With r2SCAN meta-GGA, we obtain for face-centered cubic palladium a volume of 15.0 Å^3/atom. Experiment gives it a volume of 14.75 Å³/atom (diffraction). With r2SCAN meta-GGA, we obtain for NbMoCSi (#156) a volume of 13.2 Å^3/atom. Calculations on Zn₂GeS₄ (#121) with PET-MAD-S 1.6+D3(BJ) (machine-learned potential) yield a volume of 20.8 Å^3/atom. Calculations on In₂Ga₂SSe₃ (#156) with PET-OMat-S+D3(BJ) (machine-learned potential) yield a volume of 26.1 Å^3/atom. Calculations on In₃GaTeSeS₂ (#156) (2 + 2 superlattice) with r2SCAN+D3(BJ) yield a volume of 28.2 Å^3/atom. With MACE-MPA-0 (machine-learned potential), we obtain for TiNbRu₂ (#123) a volume of 15.3 Å^3/atom. With DFT (PBEsol), we obtain for half-Heusler ZrNiGe (F-43m) a volume of 16.4 Å^3/atom. Calculations on In₂Al₂As₃Sb (#5) with PET-MAD-S 1.6 (machine-learned potential) yield a volume of 27.0 Å^3/atom. Calculations on manganese arsenide (MnAs) (#194) with DFT (PBEsol) yield a volume of 14.8 Å^3/atom. Measurements on MnAs (Pnma) find a volume of 16.73 Å³/atom (diffraction). Calculations on HCdOCl (#186) with DFT (PBE) yield a volume of 16.1 Å^3/atom. In the lab, it shows a volume of 14.87 Å³/atom (diffraction). Calculations on Mo6AlIr (P-4m2) (2 + 2 superlattice) with r2SCAN meta-GGA yield a volume of 15.3 Å^3/atom. With PBE+D3(BJ), we obtain for tungsten sulfoselenide (WSeS) (#187) (2 + 2 superlattice) a volume of 18.6 Å^3/atom. Calculations on TaNbCN (#143) (2 + 2 superlattice) with DFT (PBEsol) yield a volume of 11.6 Å^3/atom. With DFT (PBEsol), we obtain for MgNb₃ (#223) a volume of 17.8 Å^3/atom. Calculations on K2PtSeS (Pmmn) (2 + 2 superlattice) with DFT (PBE) yield a volume of 26.6 Å^3/atom. With MACE-MPA-0 (machine-learned potential), we obtain for HfZrCN (P-6m2) (2 + 2 superlattice) a volume of 12.5 Å^3/atom.